## Au$_{2}$HgSe$_{4}$Si (I$\bar{4}$2m)
r2SCAN results
V/N: 25.5 Å^3/atom

## CaCdO$_{2}$ (R$\bar{3}$m)
HSE06 results
calculated VBM–CBM gap: 3.30 eV
lab value: Cd0.5Ca0.5O (alloy, Fm-3m): optical gap 2.83 eV